- MnFeTe2 (space group P-3m1), ε_biax = +1% in the (0001) plane, all other strains zero: PBE magnetic moment 1.20 μ_B/atom
- zeta phase FeZn13, under biaxial strain of +1.6% in the (001) plane: r2SCAN theoretical VBM–CBM gap 0.00 eV
- PbCdSSe (space group Pmm2): PBE (remark: doubtful) electron effective mass m* 0.45 m0
- Li3MnFe2O6 (space group C2/m): PBE+U enthalpy of formation -2.02 eV atom⁻¹
- W3MoSe8 (space group Pmm2): rev-vdW-DF2 average volume per atom 20.6 Å³/atom
- PtSi (space group P63mc): PBEsol (remark: doubtful: it includes the strain energy of another functional's geometry) enthalpy of formation -0.33 eV atom⁻¹; vs lab value: PtSi (Pnma): formation enthalpy -120 kJ/mol (298.15 K)
- RuFe (space group Cmmm): LDA N(E) within ~0.2 eV of EF 1.376 states/eV per atom, mean Fermi velocity ⟨vF⟩ 3.779 10⁵ m/s, spin polarisation in the vicinity of the Fermi level -10.42 %, highest spin moment of any atom 2.274 μB
- W (space group Im-3m): LDA average volume per atom 15.4 Å³/atom; vs lab value: volume 15.85 Å³/atom (diffraction)
- Bi2S3, sheet: PBE theoretical Eg^dir 1.489 eV
- In2GaAlO6 (space group Cm): SevenNet-l3i5+D3(BJ) (machine-learned potential) (remark: without LO-TO splitting) highest optical phonon frequency at Γ 758 cm^-1
- CuZnSe2 (space group R3m): LDA (remark: doubtful: it includes the strain energy of another functional's geometry) enthalpy of formation -0.34 eV atom⁻¹
- Ge2SSe, sheet, +2.4% biaxial strain in its plane: PBE electron affinity (EA) 3.47 eV